Br6 Pt1 Ra1 in R3̄m, #166 | r2SCAN | cell volume per atom: 32 Å^3/atom
Rh3 Ti1, (111) film, thickness: approx. 13 Å | PBEsol | electronic density of states near the Fermi level (within about 0.2 eV): 1.024 states/eV per atom
tavorite LiFeSO4F in P-1, V substituting for S, 1 in 4 | HISS | calculated ε(lowest unoccupied) − ε(highest occupied): 1.096 eV | total magnetic moment per cell: 1 μ_B | maximum atom-resolved spin moment: 4.266 μ_B
Co3 Fe4 Ni2 Pt1 in P4mm, #99 | PBEsol | incompressibility: 221 GPa
gamma-trititanium pentoxide, vanadium on the Ti site (site 2 of 2), sublattice concentration 1/12 | r2SCAN | electronic density of states near the Fermi level (within about 0.4 eV): 0.430 states/eV per atom | spin polarisation near the Fermi level: 41.68 % | total magnetic moment per cell: 0.997 μ_B | maximum atom-resolved spin moment: 1.950 μ_B
In3GaTe3Se in Cm | PBEsol | calculated ε(lowest unoccupied) − ε(highest occupied): 0.000 eV
Ir4 Ni1 Rh4 (110) surface in I4/mmm, #139, 11.3 Å thin film | HSE12s | workfunction: 5.3 eV
Cs1 H6 Li2 N3 in Cmcm, #63 | r2SCAN | unit-cell edge length a: 8.687 Å | cell length b: 11.11 Å | lattice parameter c: 5.368 Å; vs observed: a = 8.726, b = 11.151, c = 5.445 Å (diffraction, on the paper's own axes)